monoclinic Ca2ZnCdSi2 (space group No. 12) by r2SCAN → volume per atom 22 Å³/atom
AuPd2 (space group Fm-3m) by OFR2 → volume per atom 19 Å³/atom
orthorhombic Fe6Al3V2Si (space group No. 65) by r2SCAN → volume per atom 11 Å³/atom
ZrGaTl2 (space group I4/mmm) by HSE06 → volume per atom 22 Å³/atom
rhombohedral In3AlAs3Bi (space group No. 160) by LDA → volume per atom 28 Å³/atom
trigonal RbPtO6Cl (space group No. 149) by SevenNet-0 (machine-learned potential) → volume per atom 15 Å³/atom
orthorhombic Ir2NiCoAl4 (space group No. 65) by MACE-MPA-0 (machine-learned potential) → volume per atom 13 Å³/atom
orthorhombic LaZnSi (space group No. 74) by MACE-MPA-0 (machine-learned potential) → volume per atom 23 Å³/atom
tetragonal Zn2PBr (space group No. 122) by PET-OMat-S (machine-learned potential) → volume per atom 24 Å³/atom
NbVAl6 (space group P4/mmm) by r2SCAN-L → volume per atom 15 Å³/atom
trigonal HfZrTiSe6 (space group No. 149), at 1 GPa by r2SCAN+D3(BJ) → volume per atom 24 Å³/atom
tetragonal HfTiNbSn (space group No. 99) by PBEsol → volume per atom 19 Å³/atom
SnPbGeCSi8 (space group P1) by PBEsol → volume per atom 20 Å³/atom
CdZn3SeTeS2 (space group Pmm2) by PBEsol → volume per atom 23 Å³/atom
monoclinic Ba3Sr3S2Se4 (space group No. 8) by MACE-MPA-0+D3(BJ) (machine-learned potential) → volume per atom 32 Å³/atom
L12 trititanium aluminide by PBEsol → volume per atom 16 Å³/atom; vs observed: Ti3Al (P63/mmc): volume = 16.72 Å³/atom (300 K, diffraction)